When the (010) facet of Ti3CoPd2Ge3 (Amm2, orthorhombic) (5.7 Å film) is calculated with WC, the DOS near EF (about ±0.2 eV) is 0.935 states/eV per atom.
When fluorite-type PtAl2 (Fm-3m) is calculated with optB86b-vdW, the DOS near EF (about ±0.2 eV) is 0.395 states/eV per atom and the average band velocity magnitude at EF is 9.867 10⁵ m/s.
Experiment gives BaFe2As2 (I4/mmm) a volume of 20.43 Å³/atom (293 K, diffraction). When tetragonal BaFe2As2 (I4/mmm) is calculated with MACE-MPA-0 (machine-learned potential), the atomic volume is 19.6 Å^3/atom.
We ran DFT (PBE) on the (110) facet of NiIr (P4/mmm, tetragonal) (7.5 Å film) and found that its mean nearest-neighbour distance is 2.550 angstrom, its distance between the top and bottom atomic planes of the slab is 5.529 angstrom and its separation of the closest pair of atoms is 2.540 angstrom.
We ran DFT (PBEsol) on a Ni substitutional on Al in SiAl2 (I4/mmm, tetragonal) (1 in 18) (remark: doubtful: it includes the strain energy of another functional's geometry) and found that its substitutional energy is -0.95 eV.
When AlGaCO (Pm, monoclinic) is calculated with MACE-MPA-0 (machine-learned potential) (remark: doubtful: it includes the strain energy of another functional's geometry), the ΔH_mix relative to Ga2CO (R3m) and Al2CO (R3m) is -34.96 meV atom⁻¹.
When B2AsN (Cm, monoclinic) is calculated with HSE06@PBE, the theoretical band gap is 2.82 eV.
When a two-dimensional (2D) nanosheet of BiI3-type FeCl3 (1 layer) is calculated with DFT-LDA (remark: not the ground state), the theoretical band gap is 0.19 eV.
When a neutral missing Ga atom (site 2 of 3) in ordered Ga0.6Al0.4Sb (Cm, monoclinic) (30-atom cell) is calculated with HSE06 hybrid DFT (remark: doubtful), the net μ_spin per cell is 0.000 μB and the largest local magnetic moment (spin contribution) is 0.000 μB.
When a Ge substitutional on In in InSb (P3m1, trigonal) (1 in 18) is calculated with DFT (PBEsol) (remark: doubtful), the net μ_spin per cell is 0.229 μB and the largest local magnetic moment (spin contribution) is 0.023 μB.
We ran DFT-LDA on corundum-type Ti2O3 (remark: doubtful) and found that its DOS near EF (about ±0.2 eV) is 0.415 states/eV per atom.
When the (110) surface of BeNi (Pm-3m) (9.1 Å film) is calculated with DFT-LDA (remark: doubtful: it includes the strain energy of another functional's geometry), the surface energy σ is 2.73 J/m².
When the (11-20) facet of ordered InP0.2As0.8 (R3m, rhombohedral) (8.6 Å film) is calculated with DFT (PBEsol), the valence band maximum below the vacuum level is 4.97 eV.
We ran WC on TiNbO4 (I-4m2, tetragonal) and found that its DOS near EF (about ±0.2 eV) is 0.600 states/eV per atom, its spin polarization near the Fermi level is 67.44 % and its largest local magnetic moment (spin contribution) is 0.423 μB.
When the (110) facet of NbTe4 (P4/mcc, tetragonal) (14.0 Å film) is calculated with DFT (PBE), the mean nearest-neighbour distance is 2.863 angstrom, the distance between the top and bottom atomic planes of the slab is 13.47 angstrom and the separation of the closest pair of atoms is 2.765 angstrom.
When a neutral missing Se atom (site 2 of 3) in ordered MgS0.25Se0.75 (R3m, rhombohedral) (32-atom cell, from the pure elements) is calculated with revPBE (remark: doubtful: it includes the strain energy of another functional's geometry), the E_f is 3.35 eV.